Calculated properties

| compound | space group | case | lab value | functional | result |
|---|---|---|---|---|---|
| KLuMg$_{2}$S$_{6}$Zn$_{2}$ | R$\bar{3}$m | temperature: 300 | - | Boltzmann equation in PET-MAD, on a structure that the potential relaxed and DFT didn't | off-diagonal share of the lattice thermal conductivity at 300 K in an MLIP-based BTE calculation 1.71 %; relative contribution of four-phonon processes to the scattering of heat-carrying modes at 300 K, from the Boltzmann transport equation with a machine-learned potential 7.7 %; phonon mean-free-path at a normalised accumulated thermal conductivity of 0.5 at 300 K (Peierls–Boltzmann equation, ML interatomic potential) 44.9 nm; a-axis lattice thermal conductivity at 300 K (BTE, machine-learned potential) 9.35 W/m·K; b-axis lattice thermal conductivity at 300 K (machine-learned interatomic potential, phonon BTE) 9.35 W/m·K; c-axis κ$_{lat}$ at 300 K from Boltzmann transport with a machine-learned force field 2.51 W/m·K |
| ilmenite-type CaO$_{3}$Sn | - | - | band gap = 4.4 eV (powder, optical absorption) | DFT-HSE06 | computed band gap 4.80 eV |
| O$_{12}$Si$_{3}$Ta$_{2}$Tl$_{2}$ | P2$_{1}$3 | temperature: 300 | - | DFT-PBEsol | κ$_{lat}$,c (300 K, BTE, PBEsol) 0.72 W/m·K |
| Ba$_{9}$Mn$_{7}$O$_{21}$ | R$\bar{3}$c | - | - | DFT-r2SCAN | total magnetic moment per atom 0.00 μB per atom |